In experiments on HfSiO4 (I41/amd), the volume is 10.73 Å³/atom (diffraction).
Q: What does GGA-PBE give for orthorhombic hafnium silicate (No. 65)?
A: The mean atomic volume is 10.3 Å^3/atom.

Task: estimate the GGA-PBEsol result for cubic SiSn (No. 225).
Answer: mean atomic volume 21.7 Å^3/atom

Q: What does GGA-PBEsol give for MgMn6Sn6 (P6/mmm) (spins alternating (0001) planes)?
A: The mean atomic volume is 16.9 Å^3/atom.

In the lab, unstrained RbOs2O6 (Fd-3m) shows a volume of 14.34 Å³/atom (2 K, diffraction).
Q: What does GGA-PBEsol give for cubic RbOs2O6 (No. 227) (-1.5% uniaxial strain along [001])?
A: The mean atomic volume is 14.4 Å^3/atom.

Q: What does PET-MAD-S 1.6 (machine-learned potential) give for tetragonal Al2PAs (No. 115) (+1.2% biaxial strain in the (001) plane)?
A: The mean atomic volume is 22.0 Å^3/atom.

Measurements on unstrained SiC (R3m) find a volume of 10.33 Å³/atom (diffraction).
Q: What does revPBE give for 4H-silicon carbide (+1.5% biaxial strain in the (0001) plane)?
A: The mean atomic volume is 11.0 Å^3/atom.

Task: estimate the GGA-PBEsol result for KCuNbN2 (P-4m2) (+1.6% biaxial strain in the (100) plane).
Answer: mean atomic volume 17.1 Å^3/atom

Task: estimate the GGA-PBEsol result for monoclinic Na2CoGaO4 (No. 12) (+2.4% uniaxial strain along [010]).
Answer: mean atomic volume 9.9 Å^3/atom

Task: estimate the PET-OMat-S (machine-learned potential) result for monoclinic Hf4ZnSn (No. 12) (-1.5% biaxial strain in the (001) plane).
Answer: mean atomic volume 20.6 Å^3/atom

Task: estimate the GGA-PBEsol result for orthorhombic Fe2PtPdNi4 (No. 38).
Answer: mean atomic volume 11.9 Å^3/atom

Q: What does GGA-PBE give for hexagonal W2AlN3 (No. 187)?
A: The mean atomic volume is 10.0 Å^3/atom.

In experiments on EuTe (Fm-3m), the volume is 35.68 Å³/atom (diffraction).
Task: estimate the MACE-MPA-0 (machine-learned potential) result for cubic europium telluride (No. 225).
Answer: mean atomic volume 34.7 Å^3/atom

Task: estimate the MACE-MPA-0 (machine-learned potential) result for cubic GdPtHgMg (No. 216).
Answer: mean atomic volume 21.4 Å^3/atom

Task: estimate the PBE+D3(BJ) result for monoclinic W2MoS3Se3 (No. 8) (+0.75% biaxial strain in the (001) plane).
Answer: mean atomic volume 18.8 Å^3/atom

Task: estimate the GGA-PBE result for trigonal EuSnN2 (No. 156) (+0.8% biaxial strain in the (0001) plane).
Answer: mean atomic volume 18.5 Å^3/atom

Experimentally, Cs2SnI6 (Fm-3m) has a volume of 43.67 Å³/atom (293 K, diffraction).
Q: What does GGA-PBE give for cubic cesium hexaiodostannate (No. 225)?
A: The mean atomic volume is 48.5 Å^3/atom.

Task: estimate the GGA-PBEsol result for rhombohedral In5P4Sb (No. 160) (-2% biaxial strain in the (11-20) plane).
Answer: mean atomic volume 26.5 Å^3/atom

Task: estimate the GGA-PBEsol result for HfZrW2Cr2 (Imm2) (+0.8% uniaxial strain along [010]).
Answer: mean atomic volume 16.3 Å^3/atom

Task: estimate the rigid-ion Morse (force field) result for tetragonal MgZn3O4 (No. 121) (-1.5% biaxial strain in the (100) plane).
Answer: mean atomic volume 11.7 Å^3/atom

Q: What does GGA-PBE give for monoclinic Sn3GeSi2N8 (No. 6) (-0.75% uniaxial strain along [010])?
A: The mean atomic volume is 13.8 Å^3/atom.

In experiments on PbHfO3 (Pbam), the volume is 13.97 Å³/atom (diffraction).
Task: estimate the PBE+U result for cubic lead hafnate.
Answer: mean atomic volume 14.3 Å^3/atom

Task: estimate the GGA-PBEsol result for BaMn2Bi2 (I4/mmm) (remark: not the ground state).
Answer: mean atomic volume 27.2 Å^3/atom

Task: estimate the GGA-PBEsol result for monoclinic MnZnSe2 (No. 12) (-1% biaxial strain in the (001) plane).
Answer: mean atomic volume 18.4 Å^3/atom

Q: What does r²SCAN give for cubic cesium thallium trichloride (No. 225)?
A: The mean atomic volume is 34.9 Å^3/atom.